Crystal & Symmetry & Case & expt. & Theory & Calculated band gap E$_g$ [eV] \\
\hline
Zr2N2S & P-3m1 & - & Zr2N2S (P63/mmc): optical gap = 2.9 eV (film, nanostructure, 99 nm, ellipsometry) & HSE06 hybrid DFT & 1.4 \\
IrLiF$_6$ & No. 148 & (10-10) facet, 4.5 Å film & - & HSE06 hybrid DFT & 1.6 \\